DFT results

Fe-Co compound Fe₃Co (#44) | WC (remark: doubtful) | volume 10 Å³/atom
Ga₃AlAsSb₃ (#156), +1% isotropic strain within the (101̄0) plane | PBE | volume 29 Å³/atom
ordered Sn₀.₂Ge₀.₄Si₀.₄ (#8), +1% isotropic strain within the (001) plane | SevenNet-0 (machine-learned potential) | volume 25 Å³/atom
Mg₃Hg₄S₂Se₅ (#160) | PBE | volume 28 Å³/atom
tetragonal diplatinum silicide, +1% isotropic strain within the (001) plane | r2SCAN | volume 16 Å³/atom [experimental value: unstrained Pt2Si (I4/mmm): volume = 15.49 Å³/atom (diffraction)]
Ta-Cd compound TaCd₃ (#221), +0.5% isotropic strain within the (001) plane | r2SCAN | volume 19 Å³/atom
ordered Sn₀.₃Si₀.₇ (#160), [112̄0] axis strained uniaxially by +1% | PET-OMAD-S (machine-learned potential) | volume 24 Å³/atom
Y₂Sc₃N₅ (yttrium scandium nitride) (#12), [100] axis strained uniaxially by +0.8% | MACE-MPA-0 (machine-learned potential) | volume 13 Å³/atom